Simulation summary

crystal	symmetry	system	method	remark	result	measured
SrTlO6I	#149	-3% uniaxial strain along [1-100], other dimensions held	SOGGA11	-	energy difference ΔE with respect to the unstrained lattice 7.987 meV atom⁻¹; σ (uniaxial, tension positive) -4.415 GPa	-
ZrPo	#194	-	PET-MAD-S 1.6 (machine-learned potential)	-	volume per atom 26.7 Å^3/atom	volume 24.30 Å³/atom (diffraction)
PrTiGe	#129	+2.4% biaxial strain in the (100) plane, other dimensions held	r2SCAN	doubtful	D(E) averaged from about 0.2 eV below to about 0.2 eV above E_F 1.173 states/eV per atom; near-E_F spin polarization 26.77 %	-
La4Pb2O	#139	-1.2% uniaxial strain along [100]	r2SCAN	-	unit-cell parameter c 18.14 Å; density 7.719 g/cm³; mean distance to the closest neighbouring atom 2.900 Å; min. La–1NN distance 2.402 Å; longest La–X distance (X = first-shell neighbor) 4.022 Å; average transverse strain 0.459 %	-
B1 CdSe	-	-	OFR2	-	D(E) averaged from about 0.2 eV below to about 0.2 eV above E_F 0.269 states/eV per atom; mean carrier speed at the Fermi energy 3.587 10⁵ m/s	-
TaPt6Ge	P4/mmm	-	TM	-	E_form -0.46 eV per atom	-
Ni3AuN	#221	-	SevenNet-0 (machine-learned potential)	-	E_form 0.03 eV per atom	-
Na2NiCl5	I4mm	-	r2SCAN	-	volume per atom 25.8 Å^3/atom	-